Calculated properties

We ran r2SCAN+rVV10 on Cd₅OS₄ (I-4) and found that its energy of formation is -0.85 eV/atom. We ran r2SCAN+rVV10 on α-germanium monoselenide (Pnma) (no spin) and found that its density is 5.32 g/cm³ and its cohesive energy is 3.59 eV/atom. Measurements on GeSe (Pnma) find a density of 5.6 g/cm³ and a cohesive energy of 642 kJ/mol (heats of formation). We ran r2SCAN on NbPt2Zn (P4/mmm) and found that its energy of formation is -0.71 eV/atom. When HfMnAs (Pnma) is calculated with r2SCAN, the volume is 15.9 Å³/atom. When a Pᵢ center in AlCMo₂ MAX phase is calculated with r2SCAN, the binding energy of one added P atom is -2.20 eV, the volume that one added P atom takes up is 19.4 Å³ and the change of the cell's net moment with one P atom added is 0.00 μB. We ran RPBE on the (110) face of AlAu₁₁Ca (C2/m) and found that its adsorption energy of H by RPBE is -0.06 eV, its adsorption energy of O by RPBE is 1.16 eV and its adsorption energy of H less that of O by RPBE is -1.22 eV. We ran r2SCAN+rVV10 on the (112) face of Ge₃Sr₅ (I4/mcm) and found that its work function is 2.24 eV. When Fe2P-type GePt₂ is calculated with r2SCAN+rVV10, the shear modulus is 38 GPa and the Young's modulus is 108 GPa. When Pd₂SrY (P4/mmm) is calculated with r2SCAN+rVV10, the density is 6.99 g/cm³, the energy above competing phases is 17 meV/atom, the cohesive energy is 4.53 eV/atom and the states at Fermi level is 0.51 per eV per atom. We ran r2SCAN on the (110) face of CuHg₂InS₄ (Pmn2₁) and found that its adsorption energy of whole CH4 in r2SCAN is -0.09 eV. When Ba2Bi2O5 (P21/c) is calculated with r2SCAN, at 0 K, by one route, the spontaneous polarisation is 0 μC/cm². When Cd₂CuInS₄ (I-42m) is calculated with the study of doping limits (r2SCAN+rVV10, against HSE06's band edges), the n-type doping limit below the conduction-band bottom is 0.14 eV, the p-type doping limit above the valence-band top is 0.53 eV and the lower doping limit is 0.14 eV. We ran r2SCAN on HfPZr (Pnnm) and found that its volume is 18.8 Å³/atom. When BeCa₃N₂O (P4/mmm) is calculated with HSE06, the calculated band gap is 2.30 eV. We ran HSEsol on Ag₂BeSiTe₄ (I-4) and found that its volume is 27.1 Å³/atom. We ran r2SCAN on Sc8C4N (R-3m) and found that its energy of formation is -0.81 eV/atom. When I₆SnTl₄ (Pbam) is calculated with r2SCAN+rVV10, the volume is 38.7 Å³/atom. When In4Te3 (Pnnm) is calculated with HSEsol, the calculated least direct gap is 0.52 eV, the calculated band gap with spin-orbit coupling is 0.47 eV, the density is 6.38 g/cm³ and the energy above competing phases is 11 meV/atom. Experimentally, it has a band gap of 0.48 eV (In4Se3 type, orthorhombic, direct). We ran HSE06 on Ga₁₅La₁₆O₄₈Sb (R-3) and found that its volume is 12.0 Å³/atom. We ran r2SCAN on AuCa₃N (Pm-3m) and found that its volume is 22.2 Å³/atom. Experiment gives it a volume of 22.42 Å³/atom (diffraction). We ran r2SCAN on CuMg₄Ni (P6₂22) and found that its net moment is 0.00 μB/atom. When GdKO₃Pd (C2/m) is calculated with r2SCAN, the density is 6.51 g/cm³, the energy above competing phases is 96 meV/atom and the cohesive energy is 4.99 eV/atom. When CrLa₃₁ (Pm-3m) is calculated with PBEsol, the shear modulus is 17 GPa and the Young's modulus is 42 GPa. We ran the study of adsorption in HSE06 (starting from r2SCAN's structures) on the (001) face of As₂KRh₂ (I4/mmm) and found that its adsorption energy of H by HSE06 is 0.64 eV, its adsorption energy of CO by HSE06 is -0.242 eV and its adsorption energy of H less that of CO by HSE06 is 0.88 eV.